First-principles data

Calculations on CsSrBr3 (P4/mbm) with PET-OMAD-S (machine-learned potential) yield a V/N of 39.5 Å³/atom.
Calculations on monoclinic C₂As₂F₁₂N₂Te₄ (#14) (P = 1 GPa) with rVV10 yield a V/N of 17.6 Å³/atom.
Experiment gives ZnTe (F-43m) a volume of 28.08 Å³/atom (diffraction). Calculations on rhombohedral ZnTe (#166) with LDA yield a V/N of 25.9 Å³/atom.
Calculations on orthorhombic GaCuMg₆ (#38) with r²SCAN yield a V/N of 19.4 Å³/atom.
Calculations on monoclinic ordered BaGeAs₀.₅P₁.₅ (#5) (ε_[001] = +0.8%, uniaxial) with GGA-PBEsol yield a V/N of 25.9 Å³/atom.
Calculations on tetragonal Cd₅TiSc₄ (#123) with GGA-PBEsol yield a V/N of 20.5 Å³/atom.
Calculations on monoclinic SnNbHf₂S₈ (#10) (ε_[001] = +1%, uniaxial) with rVV10 yield a V/N of 22.5 Å³/atom.
Calculations on rhombohedral Sr₂SbTaO₆ (#148) (P = 6 GPa) with GGA-PBEsol yield a V/N of 13.6 Å³/atom.
Calculations on rhombohedral Hg₆BeTe₇ (#146) with PET-OMAD-S (machine-learned potential) yield a V/N of 32.4 Å³/atom.
With r²SCAN, we obtain for SrCuMnGe2 (C2) (remark: not the ground state; doubtful) a V/N of 19.5 Å³/atom.
Calculations on Ca2Cu3AlGe4 (P-4m2) with GGA-PBEsol yield a V/N of 17.5 Å³/atom.
As measured, FeN (F-43m) has a volume of 9.99 Å³/atom (diffraction). Calculations on FeN (I4/mmm) with r²SCAN yield a V/N of 8.9 Å³/atom.